Calculated properties

Q: What does r2SCAN give for Ge6SSe3Te2 [C2/m] (at a pressure of 3 GPa)?
A: The cell parameter a is 17.33 Å, the cell parameter along the b axis is 3.978 Å, the unit cell dimension c is 7.943 Å, the density ρ is 5.987 g/cm^3, the average nearest-neighbor distance is 2.753 Å and the minimum first-shell distance around Te is 2.837 Å.

Q: What does MACE-MPA-0 (machine-learned potential) give for CaScFe4 [F-43m]?
A: The G_Hill is 47.42 GPa, the modulus of elasticity (Hill average) is 121.2 GPa, the elastic modulus C11 is 144.7 GPa, the elastic modulus C12 is 64.55 GPa and the elastic modulus C44 is 53.08 GPa.

Task: estimate the r2SCAN result for Ca3GeS [Imma] (-4.5% uniaxial deformation along [010]).
Answer: theoretical bandgap energy 0.78 eV

Q: What does PBEsol give for a 2D sheet of SnCuO2 (+1.6% in-plane uniaxial strain perpendicular to the shortest lattice vector, other dimensions fixed) (remark: doubtful)?
A: The density of states N(E) averaged over approximately EF ± 0.2 eV is 0.299 states/eV per atom.

Q: What does mBJ give for titania (TiO2) [P4_2/nmc]?
A: The electron band mass is 1.05 mₑ.
When TiO2 (anatase, I41/amd) is measured, the electron mass is 1 m_e (single crystal).

Q: What does PBEsol give for Sn3CuZr5 [P6_3/mcm] (-1% uniaxial deformation along [11-20])?
A: The density of states N(E) averaged over approximately EF ± 0.4 eV is 0.750 states/eV per atom, the energy difference ΔE with respect to the unstrained lattice is 1.443 meV atom⁻¹ and the applied uniaxial stress (σ > 0 for tension) is -2.031 GPa.

Q: What does r2SCAN give for cerium hexaboride (CeB6) [Pm-3m] (remark: without LO-TO splitting)?
A: The highest-frequency Γ mode without LO–TO splitting is 1298 cm⁻¹.
When it is measured, the highest zone-centre phonon is 1271 cm⁻¹ (single crystal, 300 K, Raman scattering).

Q: What does PET-MAD-S 1.6 (machine-learned potential) give for Ti3Hf2C5 [R-3m] (biaxially strained by +1% in the (0001) plane)?
A: The energy difference ΔE with respect to the unstrained lattice is 3.621 meV atom⁻¹ and the avg. in-plane stress (+ = tension) is 5.155 GPa.

Q: What does r2SCAN+rVV10 give for YAlInN3 [P3m1]?
A: The lowest q = 0 optical phonon frequency ν_opt (minus sign if imaginary) is 110.5 cm⁻¹.

Task: estimate the PBE result for MoLaMgNaO6 [F-43m].
Answer: electron band mass 1.00 mₑ

Q: What does r2SCAN give for Al2Ir [Fm-3m]?
A: The density of states N(E) averaged over approximately EF ± 0.2 eV is 0.404 states/eV per atom and the mean Fermi velocity ⟨vF⟩ is 8.826 10⁵ m/s.

Q: What does PBE0 give for Cd4NaP3 [R-3m]?
A: The theoretical bandgap energy is 1.29 eV.
In the lab, Cd4NaP3 (R-3m) shows a band gap of 1.0 eV (nanostructure, diffuse reflectance).